{"compound": "TiNiGe", "space_group": "Pnma", "system": "+1.5% (001) biaxial strain", "observed": "TiNiGe (Pnma): a = 6.244, b = 3.747, c = 7.147 Å (powder, experimental cell quoted from ICSD 53862, on the paper's own axes); unstrained TiNiGe (NiTiSi type, Pnma): density 7.11 g/cm³ (293 K, X-ray density, X-ray diffraction)", "method": "r²SCAN", "lattice constant a [Å]": 6.322, "lattice constant b [Å]": 3.780, "lattice constant c [Å]": 7.014, "density [g/cm³]": 7.101, "mean distance to the nearest neighbour [Å]": 2.453, "shortest distance from Ti to its first shell of neighbours [Å]": 2.630}
{"compound": "Ca6Te2Se3", "space_group": "C2/m", "method": "MS0", "volume [Å³ per atom]": 31.0}
{"compound": "SbRh₃", "space_group": "Pm3̄m", "system": "+1.2% (001) biaxial strain", "method": "HSE", "remark": "without LO-TO splitting", "highest zone-center phonon [cm⁻¹]": 242}
{"compound": "MgZn2O3", "space_group": "Immm", "observed": "MgZn2O3 (alloy, P63mc): band gap 3.99 eV (film, optical transmission)", "method": "r²SCAN", "calculated smallest direct gap [eV]": 3.065}
{"compound": "Ti₆SeO₅", "space_group": "P6̄2m", "system": "+2% (101̄0) biaxial strain", "method": "r²SCAN", "lowest optical phonon at the zone centre (negative if imaginary) [cm⁻¹]": 154.0}
{"compound": "TaRu₂RhAl₂", "space_group": "P4mm", "method": "revTPSS", "density of states within about 0.2 eV of the Fermi level [states/eV per atom]": 0.485}
{"compound": "BaMgGa", "space_group": "P4/nmm", "method": "GGA-PBEsol", "density of states within about 0.2 eV of the Fermi level [states/eV per atom]": 0.771, "shear modulus (Hill average) [GPa]": 15.35, "Young's modulus (Hill average) [GPa]": 38.56, "elastic constant C11 [GPa]": 55.55, "elastic constant C12 [GPa]": 12.55, "elastic constant C13 [GPa]": 17.82}
{"compound": "ZrAuAg₂", "space_group": "I4/mmm", "method": "PET-OMat-S (machine-learned potential)", "shear modulus (Hill average) [GPa]": 31.95, "Young's modulus (Hill average) [GPa]": 87.86, "elastic constant C11 [GPa]": 142.5, "elastic constant C12 [GPa]": 120.8, "elastic constant C13 [GPa]": 99.94, "elastic constant C33 [GPa]": 134.8}
{"compound": "Ti₂WNi", "space_group": "Fm3̄m", "system": "+1% strain applied along the [001] axis", "method": "LDA (VWN)", "density of states within about 0.2 eV of the Fermi level [states/eV per atom]": 0.520, "mean Fermi velocity [10⁵ m/s]": 3.034}
{"compound": "Al₂S₂Se", "space_group": "I4₁md", "method": "revM06", "calculated band gap [eV]": 5.48}
{"compound": "molybdenum mononitride (MoN)", "space_group": "P6₃/mmc", "system": "+2.4% equibiaxial strain in (101̄0), other strain components zero", "observed": "unstrained MoN (hexagonal, ordered, P63mc): band gap 0 eV (a metal, no gap)", "method": "GGA-PBEsol", "calculated band gap [eV]": 0.00}
{"compound": "In₂S₂Se", "space_group": "I4₁md", "method": "r²SCAN", "electron effective mass [electron masses]": 0.28}
{"compound": "Hf2GaC", "space_group": "P63/mmc", "method": "WC", "density of states within about 0.2 eV of the Fermi level [states/eV per atom]": 0.293}
{"compound": "Cd4Zn2STe5", "space_group": "P3m1", "method": "r2SCAN+D3(BJ)-ATM", "formation energy [eV per atom]": -0.52}
{"compound": "Sr₄Sb₂O", "space_group": "I4mm", "method": "GGA-PBEsol", "hole mass (harmonic mean over directions) [m_e]": 0.268, "shear modulus (Hill average) [GPa]": 27.33, "Young's modulus (Hill average) [GPa]": 67.43, "elastic constant C11 [GPa]": 92.36, "elastic constant C12 [GPa]": 21.99}
{"compound": "In₂Al₂PBi₃", "space_group": "P3m1", "method": "SOGGA", "lowest optical phonon at the zone centre (negative if imaginary) [cm⁻¹]": 19.28}
{"compound": "Ga5In3N8", "space_group": "P3m1", "method": "r²SCAN", "electron effective mass [electron masses]": 0.11}
{"compound": "LiMgLaPd2", "space_group": "F222", "method": "SOGGA", "volume [Å³ per atom]": 19.6}
{"compound": "BaAu₂Ga₂", "space_group": "I4/mmm", "system": "+0.75% strain applied along the [001] axis", "method": "PET-OMat-S (machine-learned potential)", "volume [Å³ per atom]": 24.1}
{"compound": "ScAgMo₂O₈", "space_group": "I4̄m2", "system": "under 7.5 GPa", "method": "r²SCAN", "lowest optical phonon at the zone centre (negative if imaginary) [cm⁻¹]": -66.08}
{"compound": "zinc metavanadate (ZnV₂O₆)", "space_group": "Amm2", "method": "r²SCAN", "electron effective mass [electron masses]": 1.77}
{"compound": "LaPd2Cd", "space_group": "R-3m", "method": "SCAN+rVV10", "density of states within about 0.2 eV of the Fermi level [states/eV per atom]": 0.479, "mean Fermi velocity [10⁵ m/s]": 5.440}
{"compound": "Ba₃SSe₂", "space_group": "Immm", "method": "GW (G0W0@r2SCAN)", "calculated smallest direct gap [eV]": 3.579}
{"compound": "hcp titanium", "observed": "band gap 0 eV (a metal, no gap)", "method": "HSE03", "calculated band gap [eV]": 0.00}